Computed values

crystal & space group & system & theory & remark & result & observed \\
\hline
ReSTe & P63mc & - & PBE+D3(BJ) & without LO-TO splitting & highest zone-center phonon 376 cm-1 & - \\
orthorhombic tridymite (SiO2) & C2221, orthorhombic & (001) in-plane biaxial strain of -1% & HSE06@PBE & - & computed smallest direct gap 7.337 eV & unstrained SiO2 (P42/mnm): optical gap 8.75 eV (single crystal, 290 K, optical absorption threshold) \\
SrSi6N8 & Imm2 & - & PET-MAD-S 1.6 (machine-learned potential) & - & volume 11.7 Å³/atom & volume 11.64 Å³/atom (diffraction) \\
Sn2SSe3 & C2 & - & PET-OMat-S (machine-learned potential) & doubtful: it relaxed to a cell whose proportions differ from the given one's by over 8% & volume 33.5 Å³/atom & - \\